Simulation summary

Compound; Space group; System; Method; Average volume per atom [Å³ per atom]; experiment
Hf2ZrGe3Sb2Te; P4/nmm; -; r²SCAN+rVV10; 21; -
TiNi₇Y₇LiF₄₀; P1, triclinic; -; r²SCAN+U; 14; -
strontium nickel oxide (SrNiO₃); P6₃/mmc, hexagonal; -; r²SCAN+U; 11; -
nickel vanadium oxide (Ni₉V₂O₁₂); C2/m, monoclinic; -; r²SCAN+U; 10; -
Cu-Ag-Sn compound CuAg₁₄Sn; Pmmm, orthorhombic; -; r2SCAN; 17; -
barium zinc hydride (Ba₂ZnH₆); P-3m1, trigonal; -; r²SCAN+rVV10; 13; -
AgTiF7; P2/c; -; r²SCAN+rVV10; 15; -
RaPt2; P6/mmm; -; r²SCAN+rVV10; 27; -
V₄SiSb₂; I4/mcm, tetragonal; -; r2SCAN; 17; -
Cu27Pb2Sn24Bi4; C2/m; -; r2SCAN; 20; -
scandium selenide (Sc₂Se); P4/nmm, tetragonal; -; r2SCAN; 20; -
magnesium hafnium titanium nitride (Mg₄HfTi₃N₈); R-3m, rhombohedral; -; r²SCAN+rVV10; 10; -
Ni₆SiO₈; Fm-3m, cubic; -; r²SCAN+U; 9; -
Zr₇Hf₆AsN₁₂; P-6m2, hexagonal; -; r2SCAN; 12; -
TiZr₃Ba₈Se₄S₁₂; Cmmm, orthorhombic; -; vdW-DF3-opt2; 27; -
PaSiSe; I4/mmm, tetragonal; -; r2SCAN; 21; -
Nb2Si2AsP; Pmma; -; r2SCAN; 16; -
Au5RuSb5BrF36; P-1; -; r²SCAN+rVV10; 15; -
BiCuS2; Pnma; -; r²SCAN+D4; 22; volume = 21.81 Å³/atom (diffraction)
gamma-V₂Pb₃O₈; -; -; r2SCAN; 15; volume = 16.27 Å³/atom (diffraction)
Ra₃Ge₄Se; I4/mcm, tetragonal; -; r2SCAN; 34; -
copper tantalum oxide (CuTaO₃); R-3c, rhombohedral; -; PBEsol; 11; -
VO2F; P21/c; no spin; r²SCAN+U+rVV10; 12; -
HgZn15Ga2Al2S16Cl12; P2; -; r²SCAN+rVV10; 22; -
copper palladium oxide (CuPdO₂); Pmmm, orthorhombic; -; r2SCAN; 12; -
mercury indium tin sulfide (HgIn₂SnS₆); I4₁/amd, tetragonal; -; r2SCAN; 24; -
hafnium titanium aluminum boride (Hf₂TiAlB₄); P6₃/mmc, hexagonal; -; r2SCAN; 12; -
TcZn₂CdMg₁₂Te₁₆; I-42m, tetragonal; -; r²SCAN+rVV10; 33; -
HfBi₄PbSr₁₀O₂₄; P-1, triclinic; -; r2SCAN; 15; -
Mo₃Hg₂I₇Br; P-1, triclinic; -; r²SCAN+rVV10; 33; -
Eu-Co compound EuCo₅; Cmcm, orthorhombic; -; r2SCAN; 15; -
NaLaSiO4; Pnma; -; r2SCAN; 13; -